Within PET-MAD-S 1.6 (machine-learned potential), BiO4Ta (I41/amd, #141) is found to have a Hill-averaged shear modulus G_H of 37.04 GPa, a Hill-averaged Young's modulus of 100.5 GPa, an elastic modulus C11 of 211.8 GPa, an elastic modulus C12 of 51.09 GPa, an elastic modulus C13 of 74.48 GPa and an elastic modulus C33 of 230.5 GPa.
Within DFT (PBEsol), Ba2Ag2ZnO2Te2 (I4/mmm) is found to have an average volume per atom of 21.3 Å3/atom.
Mg3Se2SnTe2 (R3m, #160) ((11-20) biaxial strain, ε_∥ = +2.4%, ε_⊥ = 0) was studied in PET-MAD-S 1.6 (machine-learned potential), where its E(ε) − E(0) equals 10.23 meV per atom and its mean in-plane stress σ_∥ (positive = tensile) equals 2.501 GPa.
Within rVV10, C16H4F10N4 (P-1, #2) (under 4 GPa pressure) is found to have an average electron effective mass of 2.26 m0.
Ta4AlW5 (P4/mmm) (+1.2% biaxial strain in the (100) plane) was studied in HSE06 hybrid DFT, where its calculated energy gap equals 0.00 eV.
Within HSE06 hybrid DFT, ordered PbZr0.5Ti0.5O3 (P4/mmm, #123) is found to have a calculated lowest direct bandgap of 2.886 eV.
Within DFT-LDA, Ca2RhO4 (I4/mmm) (remark: doubtful) is found to have an average volume per atom of 11.9 Å3/atom.
Ge2HfTa2 (P4/mbm, #127) (uniaxial strain ε = -2% along [110]) was studied in r2SCAN meta-GGA, where its calculated energy gap equals 0.00 eV.
Within optPBE-vdW, tetragonal BW is found to have an electronic density of states near the Fermi level (within about 0.2 eV) of 0.307 states/eV per atom.
Ga2BPAs2 (Imm2) (+1% biaxial strain in the (001) plane) was studied in r2SCAN meta-GGA, where its harmonic mean of the directional hole effective masses equals 0.186 m0, its E(ε) − E(0) equals 1.984 meV per atom and its mean in-plane stress σ_∥ (positive = tensile) equals 1.685 GPa.
Within HSE06 hybrid DFT, O6PbSr2Zr (C2/m, #12) is found to have an average volume per atom of 14.2 Å3/atom.
Fe4LiP4U (Cmmm, #65) was studied in PBEsol+SOC, where its electronic density of states near the Fermi level (within about 0.2 eV) equals 0.780 states/eV per atom.
CaH6RuSr (F-43m, #216) was studied in r2SCAN meta-GGA, where its heat of formation equals -0.69 eV/atom.
C5Nb2Ta2V (R3m, #160) (+1.5% (0001) biaxial strain) was studied in r2SCAN meta-GGA, where its unit-cell parameter a equals 3.179 Å, its length of lattice vector c equals 37.65 Å, its volumetric mass density equals 9.957 g/cc, its average nearest-neighbor distance ⟨d_NN⟩ equals 2.205 Å, its minimum first-shell coordination distance d_min of Nb equals 2.209 Å and its first-shell Nb bond distance (max.) equals 2.276 Å.
Co2NiRuSi2 (P3m1, #156) was studied in DFT-LDA (remark: without LO-TO splitting), where its highest optical phonon frequency at Γ equals 387 cm^-1.
ordered AlP0.2Sb0.8 (I-4, #82) (under 4.5 GPa pressure) was studied in HSE06 hybrid DFT (remark: doubtful), where its average electron effective mass equals 0.31 m0.
Al5Ni2Ru3 (P2/m, #10) (+0.75% (001) biaxial strain) was studied in DFT (PBEsol), where its electronic density of states near the Fermi level (within about 0.2 eV) equals 0.245 states/eV per atom, its E(ε) − E(0) equals 1.517 meV per atom and its mean in-plane stress σ_∥ (positive = tensile) equals 2.677 GPa.
Hf2FeN (P63/mmc) was studied in DFT (PBEsol), where its unit-cell parameter a equals 3.118 Å, its length of lattice vector c equals 13.09 Å, its volumetric mass density equals 12.87 g/cc and its average nearest-neighbor distance ⟨d_NN⟩ equals 2.347 Å.
Within MACE-MPA-0 (machine-learned potential), Na4Y2ScInS8 (C2/m) (remark: without LO-TO splitting) is found to have a highest optical phonon frequency at Γ of 285 cm^-1.
Al3BiGaP3 (R3m, #160) was studied in MACE-MPA-0 (machine-learned potential), where its average volume per atom equals 23.4 Å3/atom.
Ag2LiMg3 (P4/mmm, #123) was studied in OFR2, where its electronic density of states near the Fermi level (within about 0.2 eV) equals 0.315 states/eV per atom.
Cu2InAlSe4 (Ama2) was studied in SCAN (remark: doubtful: it includes the strain energy of another functional's geometry), where its energy relative to the I-42m ordering equals 35.65 meV per atom.
FeB-type MnB (Pnma) (+1.5% uniaxial strain along [010], other dimensions held) was studied in r2SCAN meta-GGA, where its electronic density of states near the Fermi level (within about 0.2 eV) equals 0.208 states/eV per atom, its spin polarization near E_F equals -4.31 % and its largest local spin magnetic moment μ_spin equals 2.179 μ_B.
In the lab, unstrained Ta (Im-3m) shows a volume of 18.01 Å³/atom (diffraction). Within HSE06 hybrid DFT, Ta (Im-3m) (+0.5% biaxial strain in the (111) plane) is found to have an average volume per atom of 18.1 Å3/atom.